| Compound | Space group | System | Theory | Remark | Result | experimental value |
|---|---|---|---|---|---|---|
| Ca-Sc-Cu-Al compound CaScCu$_2$Al$_2$ | P$\bar{3}$m1, No. 164 | - | HSE06 hybrid DFT | - | volume 19.6 Å³ per atom | - |
| francium potassium fluoride FrKF$_2$ | R$\bar{3}$m, No. 166 | -3.6% biaxial strain parallel to (0001), zero out-of-plane strain | DFT (PBEsol) | - | ε(0) 7.5 | - |
| Mg-Zr-Ni compound MgZrNi$_4$ | F$\bar{4}$3m, No. 216 | - | rMS-RPBEl | - | volume 13.2 Å³ per atom | - |
| Lu-Ru-In compound LuRuIn$_5$ | P4/mmm, No. 123 | constrained to the LaRuIn$_5$ lattice | MS1 | - | average DOS within approximately ±0.2 eV of the Fermi level 0.420 states/eV per atom | - |
| CoNiGeSi$_3$ | R3m, No. 160 | - | SevenNet-l3i5 (machine-learned potential) | - | G$_{Hill}$ 31.98 GPa; isotropic Young's modulus in the Voigt–Reuss–Hill (VRH) scheme 89.97 GPa; elastic tensor component C$_{11}$ 211.8 GPa; elastic tensor component C$_{12}$ 142.9 GPa; elastic tensor component C$_{13}$ 133.1 GPa; elastic tensor component C$_{33}$ 203.7 GPa | - |
| Ba2B2S5 | P1 | - | r2SCAN meta-GGA | - | D$_{calc}$ 2.946 g/cm3; average nearest-neighbor distance 2.105 Å; unit-cell parameter a 5.926 Å; lattice constant b 6.464 Å; lattice parameter c 8.012 Å | - |
| Ti-Ir compound TiIr$_7$ | Fm$\bar{3}$m, No. 225 | (001) plane strained biaxially by -1% | GFN1-xTB (tight binding) | without LO-TO splitting | highest Γ-point phonon frequency 184 cm⁻¹ | - |
| gamma-nickel orthosilicate | - | +1.6% biaxial strain parallel to (110), zero out-of-plane strain | DFT (PBEsol) | without LO-TO splitting | highest Γ-point phonon frequency 765 cm⁻¹ | unstrained Ni2SiO4 (spinel, Fd-3m): highest zone-centre phonon = 849 cm⁻¹ (Raman) |
| Ba-Ca-Pd-Zn compound BaCaPd$_4$Zn$_4$ | Cmmm, No. 65 | - | r2SCAN meta-GGA | - | bulk modulus B$_0$ 77 GPa | - |
| Ru-Sn compound RuSn$_2$ | I4/mcm, No. 140 | (100) plane strained biaxially by -1.6% | DFT (PBEsol) | - | lowest ω$_{opt}$(Γ) (< 0 if imaginary) 61.91 cm⁻¹ | - |
| SbTeCl | C2/m, No. 12 | - | HSE06+D3(BJ) | - | calculated direct band gap 1.515 eV | - |
| lithium thioantimonate (Li$_3$SbS$_4$) | P$\bar{4}$3m, No. 215 | - | SCAN+rVV10 | - | volume 21.2 Å³ per atom | - |
| BaCoSiO6 | P312 | - | LDA+U | not the ground state | net spin moment 0.33 μB per atom | - |
| GaAlS$_2$Se | Cm, No. 8 | +2.4% axial strain in the [010] direction | DFT-LDA | - | E$_{strain}$ 3.356 meV per atom; uniaxial stress σ (positive in tension) 2.143 GPa | - |
| ordered Hf$_{0.5}$Zr$_{1.5}$Pd | P4mm, No. 99 | - | WC | - | volume 19.3 Å³ per atom | - |
| NaBaAgVSe4 | I-4 | - | r2SCAN meta-GGA | - | volume 27.5 Å³ per atom | - |
| vanadium iridium germanide V$_6$IrGe | Pm$\bar{3}$, No. 200 | - | r2SCAN meta-GGA | - | volume 13.4 Å³ per atom | - |
| 8H-ZnS | P63mc | -3.6% biaxial strain in the (10-10) plane, other dimensions held | TASK | - | calculated band gap E$_g$ 4.06 eV | unstrained ZnS (8H, P63mc): band gap = 3.83 eV |
| Zn$_2$GeSiP$_4$ | I$\bar{4}$, No. 82 | - | SevenNet-l3i5 (machine-learned potential) | - | G$_{Hill}$ 33.15 GPa; isotropic Young's modulus in the Voigt–Reuss–Hill (VRH) scheme 86.31 GPa; elastic tensor component C$_{11}$ 101.8 GPa; elastic tensor component C$_{12}$ 58.13 GPa; elastic tensor component C$_{13}$ 57.41 GPa; elastic tensor component C$_{33}$ 103.3 GPa | - |
| BaBe$_2$PAs | I4mm, No. 107 | - | r2SCAN meta-GGA | - | enthalpy of formation -0.81 eV per atom | - |
| V-Mo-Pt compound VMoPt$_4$ | Pmmm, No. 47 | constrained to the NbMoPt$_4$ lattice | DFT (PBEsol) | - | average DOS within approximately ±0.2 eV of the Fermi level 0.690 states/eV per atom | - |
| Nb-Ni-Al compound Nb$_2$NiAl$_3$ | R$\bar{3}$m, No. 166 | - | HSE06 hybrid DFT | - | enthalpy of formation -0.57 eV per atom | - |
| methane (CH$_4$) | I$\bar{4}$3m, No. 217 | at 1 GPa | vdW-DF3-opt2 | doubtful: the pseudopotential, basis or grid may have caused an error | volume 7.9 Å³ per atom | - |
| hafnium tantalum vanadium carbide HfTa$_2$VC$_2$ | Pm, No. 6 | - | PET-OMAD-S (machine-learned potential) | - | lowest ω$_{opt}$(Γ) (< 0 if imaginary) 127.2 cm⁻¹ | - |
| MgGaScSe₂Te₂ | C2 | - | DFT-LDA | - | calculated band gap E$_g$ 0.78 eV | - |
| In$_2$GaAlP$_3$As | Cm, No. 8 | - | DFT (PBEsol) | - | calculated direct band gap 0.942 eV | - |
| orthorhombic Ti$_3$Sn | - | - | r2SCAN meta-GGA | - | volume 17.8 Å³ per atom | - |
| Ge5STe4 | C2/m | - | SevenNet-l3i5 (machine-learned potential) | - | enthalpy of formation -0.09 eV per atom | - |
| InGaSb$_2$O$_8$ | P$\bar{1}$, No. 2 | - | GAM | doubtful | average high-frequency dielectric constant 4.304; directionally averaged long-wavelength refractive index 2.075 | - |
| LiAlSnPbO$_6$ | R3, No. 146 | - | AM05 | - | volume 11.4 Å³ per atom | - |
| ZnCd$_5$S$_4$Se$_2$ | Cm, No. 8 | - | HLE17 | - | calculated band gap E$_g$ 1.93 eV | - |
| ordered Cd$_{0.5}$Hg$_{0.5}$S | R3m, No. 160 | - | Stillinger-Weber (force field) | without LO-TO splitting | highest Γ-point phonon frequency 375 cm⁻¹ | - |